DFT results

[DFT (r2SCAN)] tetragonal ordered PbZr₀.₅Ti₀.₅O₃ [P4/mmm]: atomic volume = 13.3 A^3/atom
[DFT-PBE] cubic nickel cobalt sulphide [Fd3̄m], +1.5% (001) biaxial strain, out-of-plane dimension fixed: calculated band gap = 0.00 eV [lab value: unstrained NiCo2S4 (spinel, Fd-3m): band gap = 0 eV (metallic, no gap)]
[DFT-PBE] MgZnO2 [P3m1], +1.5% biaxial strain in the (0001) plane: cell length a = 3.349 Å, lattice constant c = 5.122 Å, ρ = 4.060 g/cm³, mean distance to the closest neighbouring atom = 2.007 Å, minimum distance from O to its nearest neighbors = 2.000 Å, maximum distance from O to its first-shell neighbors = 2.020 Å
[PET-OMat-S (machine-learned potential)] Ni3GeSi2 [P21/m], -1% biaxial strain in the (001) plane: E_strain = 1.887 meV/atom, average of the two in-plane principal stresses (tension taken as positive) = -2.489 GPa
[vdW-DF-cx] AuCu3Sn4 [P2/m], -1.5% uniaxial strain along [100]: E_strain = 1.854 meV/atom, axial stress under uniaxial loading (tensile positive) = -2.071 GPa
[DFT-PBEsol] monoclinic HfSiCSn [Cm], at 0.5 GPa: cell length a = 25.11 Å, b = 3.148 Å, lattice constant c = 5.468 Å, ρ = 7.926 g/cm³, mean distance to the closest neighbouring atom = 2.208 Å, mean first-shell distance ⟨R⟩ for the Hf site = 2.987 Å
[DFT-PBE] tetragonal Al₆Sb₅Bi [P4̄m2]: atomic volume = 30.6 A^3/atom
[DFT-PBE] orthorhombic ordered Ba₁.₅Sr₀.₅ZrO₄ [Amm2], +3% uniaxial deformation along [001] (remark: doubtful): directional harmonic mean hole mass ⟨1/m_h*⟩⁻¹ = 1.435 mₑ
[PET-MAD-S 1.6 (machine-learned potential)] SnGe2SiO8 [Cmm2] (remark: without LO-TO splitting): maximum zone-center phonon frequency (no LO-TO splitting) = 863 cm-1
[HSE06@PBE] orthorhombic CdHgPBr [Pmm2], uniaxial strain ∥ [010]: +1.5%, transverse dimensions constant: calculated E_g (direct) = 1.798 eV
[DFT-PBEsol] FeB-type YNi [Pnma]: atomic volume = 19.3 A^3/atom [lab value: volume = 20.34 Å³/atom (diffraction)]
[WC] AlB2-type erbium disilicide, +2% uniaxial deformation along [0001] (remark: doubtful): electronic density of states near the Fermi level (within about 0.2 eV) = 4.803 states/eV per atom, average band velocity magnitude at E_F = 0.540 10⁵ m/s
[LDA (VWN)] ScTiN2 [Pmmn], on the lattice of ScInN2: electronic density of states near the Fermi level (within about 0.2 eV) = 0.400 states/eV per atom
[DFT-PBEsol] orthorhombic Ti₂PtNiSi₂ [Pmn2₁]: maximum distance from Ni to its first-shell neighbors = 2.885 Å
[DFT (r2SCAN)] orthorhombic ordered In₀.₅Ga₀.₅S₀.₅Te₀.₅ [Fmmm]: atomic volume = 27.8 A^3/atom
[PET-OMat-S (machine-learned potential)] tetragonal MgTe₃ [P4̄2₁m]: incompressibility = 18 GPa
[vdW-DF-C09] BaPd2Bi2 [P4/mmm]: enthalpy of formation = -0.49 eV/atom
[PBE+D3(BJ)] 1T-tin(IV) selenide (remark: without LO-TO splitting): maximum zone-center phonon frequency (no LO-TO splitting) = 241 cm-1
[PBE+D3] Li2O [Fm-3m], +2.4% biaxial strain in the (110) plane: calculated band gap = 4.91 eV [lab value: unstrained Li2O (Fm-3m): band gap = 8.0 eV (single crystal)]
[DFT-PBE] Mn2AlSb [P21], +2% uniaxial strain along [001]: maximum distance from Al to its first-shell neighbors = 3.141 Å, avg. transverse strain ε_T = -0.495 %
[PBE+U] monoclinic FeZnSi₂O₆ [C2/c]: calculated E_g sampled on the k-grid (possibly larger than the full-zone gap, set to 0 when less than 0.1 eV) = 2.76 eV
[DFT-PBEsol] cubic calcium chromite [Fd3̄m], alternating spin-up and spin-down (001) planes: ρ = 4.537 g/cm³, mean distance to the closest neighbouring atom = 2.008 Å [lab value: CaCr2O4 (phase not stated): density = 4.8 g/cm³ (pycnometry)]
[HSEsol] monoclinic chromium difluoride [P2₁/c], +2.25% uniaxial deformation along [100]: calculated band gap = 3.65 eV
[DFT-PBE] trigonal PbSi₃ [P3̄m1], in the SnSi₃ lattice: calculated band gap = 0.00 eV
[DFT-PBE] B2 nickel monoaluminide, +1.2% uniaxial deformation along [001]: frequency of the lowest Γ-point optical mode (negative values denote imaginary frequencies) = 295.3 cm-1
[DFT (LDA)] tetragonal YScAs₂ [P4/mmm] (remark: without LO-TO splitting): maximum zone-center phonon frequency (no LO-TO splitting) = 244 cm-1
[DFT-PBEsol] orthorhombic Pb₂AsVO₆ [Pmm2]: ρ = 7.719 g/cm³, mean distance to the closest neighbouring atom = 1.939 Å, cell length a = 3.869 Å, b = 7.723 Å, lattice constant c = 4.581 Å, mean V-site bond distance (CN = 5) = 1.871 Å
[DFT (r2SCAN)] zincblende germanium carbide [F4̄3m]: calculated E_g (direct) = 3.687 eV
[GFN1-xTB (tight binding)] rhombohedral ordered Ge₀.₂Si₀.₈ [R3m], +1% uniaxial deformation along [0001]: calculated E_g (direct) = 1.043 eV
[DFT (LDA)] orthorhombic ordered In₀.₈Ga₀.₂As [Imm2]: atomic volume = 26.5 A^3/atom
[hybrid DFT (HSE06)] monoclinic LiSbSe₂ [Cm] (remark: doubtful: the step to a band edge, which was taken from another method's bands, may not hold here): calculated band gap = 0.42 eV
[PBE0@PBE] ferroelectric lithium metatantalate, -0.5% (0001) biaxial strain: calculated E_g (direct) = 6.294 eV [lab value: unstrained LiTaO3 (R3c): smallest direct gap = 4.9 eV (298 K)]